Calculated properties

With PBEsol, we obtain for a Ga-on-Al substitution (Ga_Al) in trigonal Al2Ti4CN [P-3m1] (12.5% Ga) a unit-cell parameter a of 3.007 Å, a unit cell dimension c of 13.51 Å, an avg. dopant–NN distance (12 neighbors) of 2.914 Å and a relative change in volume per atom of -0.243 %. Calculations on the (11-20) surface of RuIr [R-3m] (6.8 Å film) with PBE yield an avg. NN distance rNN of 2.595 Å, a geometric slab thickness excluding atomic radii of 5.161 Å and a separation of the closest pair of atoms of 2.579 Å. With r²SCAN, we obtain for the (11-20) surface of MgCdS2 [P3m1] (6.1 Å film) an avg. NN distance rNN of 2.420 Å, a geometric slab thickness excluding atomic radii of 4.435 Å and a separation of the closest pair of atoms of 2.370 Å. Calculations on tetragonal KRb3Se2Br12 [P-4m2] with PBE yield a formation energy from the elements of -1.01 eV atom⁻¹. With PBE, we obtain for trigonal Al3In3P2Sb4 [P3m1] a formation energy from the elements of -0.15 eV atom⁻¹. Calculations on alpha-cristobalite GeO2 with HSE06@PBE yield a computed bandgap energy of 5.42 eV. In the lab, GeO2 (rutile, P42/mnm) shows a band gap of 4.68 eV. With MACE-MPA-0 (machine-learned potential), we obtain for an orthorhombic CoRh(010) slab [Amm2] (5.5 Å film) a surface energy σ of 2.27 J/m2. Calculations on a vanadium-on-Ti substitution in orthorhombic ordered Hf0.5Ti0.5Si [Pmc2_1] (1 in 8) with PBE yield a ΔE_sub of 1.01 eV. Calculations on an orthorhombic PtHfSi(010) slab [Pnma] (5.8 Å film) with PBE (remark: doubtful: it includes the strain energy of another functional's geometry) yield a surface energy σ of 2.34 J/m2. Calculations on neutral C in an interstitial position (C_i) in L12 Ni3Mn [Pm-3m] (32-atom cell) with PBE yield a net spin magnetization integrated over the cell of 37.85 μB and a maximum spin magnetic moment on a single atom of 3.334 μB. Calculations on a sheet of rhombohedral CdSiCl6 [R3] (1 layer) with rev-vdW-DF2 yield an avg. NN distance rNN of 2.293 Å, a thickness excluding van der Waals radii of 2.656 Å and a unit-cell parameter a of 6.318 Å. With PBE, we obtain for an orthorhombic MoWN(110) slab [Imma] (7.4 Å film) a work function Φ of 4.28 eV. With PBEsol+D3(BJ), we obtain for the (110) surface of chalcopyrite AgAlS2 [I-42d] (6.0 Å film) a CBM depth below vacuum of 4.30 eV. With MACE-MPA-0 (machine-learned potential), we obtain for tetragonal AlInCs2Br4Cl2 [I4/mmm] a volume per atom of 36.5 Å^3/atom. Calculations on orthorhombic Ga4In4P2Sb5As [Fmm2] with PBE yield a mass density of 5.177 g/cm3, an avg. NN distance rNN of 2.603 Å, a unit-cell parameter a of 8.706 Å, a length of lattice vector b of 8.777 Å, a unit cell dimension c of 24.91 Å and an average distance between As and its 4 nearest neighbours of 2.608 Å. With PBE, we obtain for Sn substituting for P (site 1 of 2) in NbP [Imm2] (under -3% of biaxial strain in the (100) plane, 1 in 18) a ΔE_sub of 3.89 eV. With r²SCAN, we obtain for triclinic In2CdSeS3 [P1] an average distance between S and its 3 nearest neighbours of 2.507 Å. Calculations on alpha-cristobalite SiO2 [P41212] with LDA yield a unit-cell parameter a of 4.922 Å and a unit cell dimension c of 6.825 Å. Experiment gives SiO2 (P41212) a = 4.979, c = 6.95 Å (301 K, diffraction). Calculations on orthorhombic NbTiO4 [Pmn2_1] with PBE (remark: doubtful: it includes the strain energy of another functional's geometry) yield a formation energy from the elements of -2.78 eV atom⁻¹. Calculations on fluorite-type SrF2 with PBEsol+D3(BJ) yield a volume per atom of 15.7 Å^3/atom. In experiments on it, the volume is 15.54 Å³/atom (diffraction). With LDA, we obtain for the (100) surface of PdSe2 [Pa-3] (12.4 Å film) an avg. NN distance rNN of 2.449 Å, a geometric slab thickness excluding atomic radii of 10.76 Å and a separation of the closest pair of atoms of 2.399 Å. With PBE, we obtain for Sb substituting for S in KFeS2 [C2/c] (1 in 16) a unit-cell parameter a of 7.128 Å, a length of lattice vector b of 11.54 Å, a unit cell dimension c of 5.318 Å, an avg. dopant–NN distance (2 neighbors) of 2.521 Å and a relative change in volume per atom of 1.313 %. With r²SCAN, we obtain for a tetragonal Au2Mn(001) slab [I4/mmm] (17.4 Å film) (remark: doubtful: it includes the strain energy of another functional's geometry) a surface energy σ of 1.31 J/m2. With PBEsol, we obtain for a monoclinic ZnPtZr4(100) slab [C2/m] (16.3 Å film) a work function Φ of 4.15 eV. With LDA, we obtain for Ti2Se2STe [P3m1] a computed bandgap energy of 0.00 eV. Calculations on a sheet of BiSb3Se2Te4 [Cm] (2 layers) with PBE+D3(BJ) yield an ionisation energy of 4.79 eV. With HSE06@PBE, we obtain for a ZB GaAs(110) slab (12.2 Å film) a computed bandgap energy of 1.50 eV. When bulk GaAs (cubic, F-43m) is measured, the band gap is 1.42 eV (direct). With PET-OMat-S (machine-learned potential), we obtain for a neutral vacant Si site (Va_Si) (next to 1 Ge and 3 Si) in monoclinic ordered Sn0.3Ge0.4Si0.3 [Cm] (30-atom cell, from the pure elements) a defect formation energy of 0.87 eV. Calculations on a Ga-on-Si substitution (Ga_Si) in cubic perovskite SrSiO3 (1 in 8) with r²SCAN yield a ΔE_sub of 2.95 eV. Calculations on a neutral vacant O site (Va_O) (site 1 of 3) in rhombohedral Al2O3 [R3m] (35-atom cell, O-rich) with SevenNet-0 (machine-learned potential) yield a defect formation energy of 5.92 eV. With PET-OMat-S (machine-learned potential), we obtain for a neutral vacant Al site (Va_Al) (site 1 of 2) in trigonal ordered In0.5Al0.5N [P3m1] (32-atom cell, from the pure elements) a defect formation energy of 7.68 eV. Calculations on a neutral Si vacancy (site 1 of 2) in InSi2VO8 [I-4m2] (36-atom cell) with PBE yield a mean radial displacement of the defect's first coordination shell (positive outward) of 0.235 Å and a maximum change in position of a host atom of 0.700 Å.